Computed values

When rhombohedral LuSc$_3$GaN$_5$ (space group R3m, no. 160) is calculated with PBE0+SOC, the calculated energy gap is 1.98 eV.
We ran r²SCAN on trigonal KHf$_2$N$_3$ (space group P-3m1, no. 164) and found that its calculated energy gap is 2.18 eV.
We ran r²SCAN on trigonal Ba$_3$FeBi$_2$O$_9$ (space group P-3m1, no. 164) (at 1.5 GPa) and found that its calculated energy gap is 0.00 eV.
We ran HSE12s on K2PbSnSb2 (space group P3m1) and found that its calculated energy gap is 0.48 eV.
We ran HSE on tetragonal AgCd$_2$AlTe$_4$ (space group I-42m, no. 121) and found that its calculated energy gap is 1.76 eV.
We ran HSE on rhombohedral NaLiNb$_2$O$_6$ (space group R3, no. 146) and found that its calculated energy gap is 5.60 eV.
We ran r2SCAN+D3(BJ) on cubic KRbNaInF$_6$ (space group F-43m, no. 216) and found that its calculated energy gap is 6.35 eV.
We ran r2SCAN+rVV10 on rhombohedral Ag$_3$TiF$_7$ (space group R3m, no. 160) (+2% uniaxial strain along [11-20], other dimensions held) and found that its calculated energy gap is 1.88 eV.
When SrNb2O6 (space group Pbam) is calculated with PBE0-1/3, the calculated energy gap is 5.73 eV. Experimentally, SrNb2O6 (P21/c) has a band gap of 4.18 eV (powder, UV-vis diffuse reflectance absorption edge).
When trigonal InGeTe$_3$ (space group P-31m, no. 162) is calculated with HSE06+D3(BJ), the calculated energy gap is 0.83 eV.
When triclinic AlPS$_3$Se (space group P1, no. 1) (+1.6% biaxial strain in the (001) plane, other dimensions held) is calculated with mBJ, the calculated energy gap is 2.87 eV.
We ran HSE on hexagonal Ta$_6$CN$_5$ (space group P-6m2, no. 187) and found that its calculated energy gap is 0.00 eV.
We ran HSE on In2Al5P3As4 (space group R3m) (-4.5% uniaxial strain along [0001]) and found that its calculated energy gap is 1.70 eV.
We ran evGW@r2SCAN on alpha-SnSe (space group Pnma) (-1.6% uniaxial strain along [100]) and found that its calculated energy gap is 1.02 eV. When unstrained SnSe (orthorhombic, Pnma) is measured, the band gap is 0.9 eV.
When monoclinic Rb$_2$NaInBr$_4$ (space group P2/m, no. 10) is calculated with RS-DDH, the calculated energy gap is 4.74 eV.
When CsLiAg2Te2 (space group P-3m1) is calculated with r²SCAN, the calculated energy gap is 1.15 eV.
We ran GGA-PBEsol on hexagonal MgTa$_3$B$_8$ (space group P6/mmm, no. 191) and found that its calculated energy gap is 0.00 eV.
We ran PBE0-1/3 on cubic Ba$_2$ZrSnO$_6$ (space group Fm-3m, no. 225) and found that its calculated energy gap is 7.44 eV. As measured, BaZr0.5Sn0.5O3 (alloy, Pm-3m) has a band gap of 4.2 eV (UV-vis diffuse reflectance at room temperature).
We ran HSE on tetragonal AgAlS$_2$ (space group P-4m2, no. 115) and found that its calculated energy gap is 2.72 eV. In experiments on AgAlS2 (chalcopyrite, I-42d), the band gap is 3.13 eV.
We ran HSE on tetragonal CdZr$_3$N$_4$ (space group I4/mmm, no. 139) and found that its calculated energy gap is 0.00 eV.
When orthorhombic AlBN$_2$ (space group Pmn2$_1$, no. 31) (+3% biaxial strain in the (100) plane, other dimensions held) is calculated with r²SCAN, the calculated energy gap is 4.49 eV.
When orthorhombic TaWN$_2$ (space group Pmc2$_1$, no. 26) is calculated with HSE, the calculated energy gap is 0.00 eV.
We ran HSE on cubic Mn$_3$CdN (space group Pm-3m, no. 221) (on the lattice of Mn3ZnN) and found that its calculated energy gap is 0.00 eV.
We ran r²SCAN on CuAl2-type Ta$_2$Ni (+2% biaxial strain in the (100) plane, other dimensions held) and found that its calculated energy gap is 0.00 eV. In experiments on unstrained Ta2Ni (C16, I4/mcm), the band gap is 0 eV (a metal, no gap).
We ran HSE on LaTlSe2 (space group R-3m) and found that its calculated energy gap is 2.23 eV.
We ran HSE on tetragonal MgMoIr$_2$ (space group P4/mmm, no. 123) and found that its calculated energy gap is 0.00 eV.
We ran PBEsol+SOC on cubic Co$_2$ZnSn (space group Fm-3m, no. 225) and found that its calculated energy gap is 0.00 eV.
We ran HISS on GeSi5C6 (space group Pmm2) (on the lattice of SnSi5C6) and found that its calculated energy gap is 2.67 eV.
When orthorhombic CdHgZn$_2$Te$_4$ (space group Amm2, no. 38) is calculated with HSE, the calculated energy gap is 1.21 eV.
When AlB2-type CrB$_2$ (+2.25% biaxial strain in the (11-20) plane, other dimensions held) is calculated with r2SCAN+SOC, the calculated energy gap is 0.00 eV. Experiment gives unstrained CrB2 (P6/mmm) a band gap of 0 eV (a metal, no gap).
When tetragonal SbB$_3$As$_4$ (space group P-4m2, no. 115) is calculated with r²SCAN, the calculated energy gap is 0.00 eV.
When tetragonal Fe$_2$C (space group I4/mcm, no. 140) is calculated with PBEsol+DMFT, the calculated energy gap is 0.00 eV.